Crystal  Space group  Case  Theory  Remark  Maximum zone-center phonon frequency (no LO-TO splitting) [cm-1]  measured
hexagonal close-packed Re  -  under biaxial strain of +2.4% in the (0001) plane, other dimensions fixed  PET-MAD-S 1.6 (machine-learned potential)  without LO-TO splitting  112  -
C1 Hf1 N2 Ti2  I4mm  -  DFT-PBEsol  without LO-TO splitting  664  -
rock-salt NbC  -  -  PET-OMat-S (machine-learned potential)  without LO-TO splitting  476  zone-centre TO phonon 17 THz (zone-centre optical mode, TO and LO not distinguished)
Co1 Si1 V1  F-43m  -  PET-OMat-S (machine-learned potential)  without LO-TO splitting  357  -
C15 LaPt2  Fd-3m  -  DFT-PBEsol  without LO-TO splitting  208  -
Mg2Si  Fm-3m  -  DFT-PBEsol  without LO-TO splitting  282  highest zone-centre phonon 267 cm⁻¹ (at 300 K)
B2 NiAl  Pm-3m  -  DFT (LDA)  without LO-TO splitting  309  -
Ni3 P2 Sn2  R-3m  -  DFT-PBEsol  without LO-TO splitting  402  -
Ag1 Ni2 Sn1  Fm-3m  -  DFT (LDA)  without LO-TO splitting  216  -
C2 Ge1 Ta1  R3m  -  PET-OMat-S (machine-learned potential)  without LO-TO splitting  655  -
CuAu-ordered Ga0.5Al0.5As  -  -  DFT-PBEsol  without LO-TO splitting  367  -
Bi1 Se2 Tl1  R-3m  -  PET-OMAD-S (machine-learned potential)  without LO-TO splitting  144  -
Al2 Cu1 Ti1  P-6m2  -  DFT-r2SCAN  without LO-TO splitting  343  -
ordered Mg0.5Cd0.5Se  R3m  using the MgZnSe2 cell parameters  DFT-PBEsol  without LO-TO splitting  328  -
Ca1 Pd5  P6/mmm  -  PET-OMAD-S (machine-learned potential)  without LO-TO splitting  283  -
fluorite-type LuH2  -  +0.75% (001) biaxial strain  DFT-r2SCAN  without LO-TO splitting  1216  unstrained LuH2 (Fm-3m): highest zone-centre phonon 1200 cm⁻¹ (powder, Raman spectroscopy)
VWC  Pmn21  -  DFT-PBEsol  without LO-TO splitting  740  -
B1 KBr  -  external pressure of 6 GPa  PET-OMAD-S (machine-learned potential)  without LO-TO splitting  178  KBr (Fm-3m): highest zone-centre phonon 115 cm⁻¹ (film, far-infrared transmission)
Hf1 N4 Nb2 Ta1  P-6m2  -  DFT-PBEsol  without LO-TO splitting  656  -
C1 Mo1 N2 Ti2  P3m1  -  PET-OMat-S (machine-learned potential)  without LO-TO splitting  644  -
Al2 As2 In1 Sb1  I-4m2  -  DFT-PBE  without LO-TO splitting  344  -
antifluorite Rb2O  -  -  DFT-PBEsol  without LO-TO splitting  174  -
HfSiO4  I41/amd  -  DFT-PBEsol  without LO-TO splitting  1013  highest zone-centre phonon 1018 cm⁻¹ (Raman spectroscopy)
Ni1 Sb1 Y1  F-43m  uniaxially strained by -1.5% along [001]  DFT-PBEsol  without LO-TO splitting  212  -
cubic BAs  -  external pressure of 12 GPa  DFT-PBEsol  without LO-TO splitting  746  BAs (zinc blende, F-43m) at ambient pressure: highest zone-centre phonon 697.7 cm⁻¹ (single crystal, Raman spectroscopy)
rock-salt AgBr  Fm-3m  -  DFT-PBEsol  without LO-TO splitting  87  highest zone-centre phonon 85 cm⁻¹ (25 K, far-infrared reflection)
B2 IrAl  Pm-3m  -  optB86b-vdW  without LO-TO splitting  286  -
Cd1 Mg1 S3 Zn1  P3m1  -  PET-OMAD-S (machine-learned potential)  without LO-TO splitting  365  -
CaPb3  Pm-3m  on the lattice of LaPb3  PET-OMAD-S (machine-learned potential)  without LO-TO splitting  137  -
CsCl-type YCu  -  -  PET-OMAD-S (machine-learned potential)  without LO-TO splitting  145  -
NaCl-type KH  -  -  DFT-PBEsol  without LO-TO splitting  470  -
Na1 Se2 Y1  R-3m  -  PET-OMAD-S (machine-learned potential)  without LO-TO splitting  214  -